First-principles data

GGA-PBEsol run on rock-salt LiF finished: cell volume per atom = 8.0 A^3/atom [lab value: volume = 8.17 Å³/atom (diffraction)]
GGA-PBEsol run on B3As2Sb (P3m1, #156) finished: calculated electronic band gap = 0.62 eV
GGA-PBEsol run on ZnAl (Fd-3m) finished: cell volume per atom = 15.9 A^3/atom
GGA-PBE run on NbVB (P3m1, #156) finished: heat of formation = -0.20 eV per atom
GGA-PBE run on SrCdGe (P-6m2, #187) finished: wavenumber of the lowest-lying optical phonon at the Brillouin zone centre (negative if imaginary) = 40.52 cm^-1
PET-OMat-S (machine-learned potential) run on half-Heusler ZrNiGe finished: wavenumber of the lowest-lying optical phonon at the Brillouin zone centre (negative if imaginary) = 209.6 cm^-1
GW (G₀W₀@PBE) run on zinc-blende AlP (F-43m, #216) finished: calculated smallest valence-to-conduction band gap at the same k-point = 4.205 eV [lab value: smallest direct gap = 3.62 eV (experimental value from Madelung's handbook)]
r²SCAN run on TiWAl6 (P4/mmm, #123) finished: cell volume per atom = 15.1 A^3/atom
GGA-PBEsol run on LiScS2 (R-3m) finished: heat of formation = -1.85 eV per atom
HSEsol run on zinc-blende SnC finished: calculated electronic band gap = 1.63 eV
GGA-PBEsol run on BaO (P63/mmc) (remark: without LO-TO splitting) finished: highest-frequency Γ mode without LO–TO splitting = 253 cm^-1 [lab value: BaO (Fm-3m): highest zone-centre phonon = 146 cm⁻¹ (infrared TO mode)]
GGA-PBEsol run on InAuPdSb (P3m1, #156) finished: cell volume per atom = 21.0 A^3/atom
r²SCAN run on AlB2-type ScB2, P = 10 GPa finished: cell volume per atom = 9.6 A^3/atom [lab value: ScB2 (P6/mmm) at ambient pressure: volume = 10.08 Å³/atom (diffraction)]
PET-OMat-S (machine-learned potential) run on Ta3TiC2 (P3m1) finished: wavenumber of the lowest-lying optical phonon at the Brillouin zone centre (negative if imaginary) = 55.31 cm^-1
DFT-LDA run on LaZn5 (P6/mmm, #191) finished: cell volume per atom = 16.7 A^3/atom [lab value: volume = 18.36 Å³/atom (296 K, diffraction)]
GGA-PBEsol run on ZnGeN2 (R-3m, #166) finished: wavenumber of the lowest-lying optical phonon at the Brillouin zone centre (negative if imaginary) = 92.68 cm^-1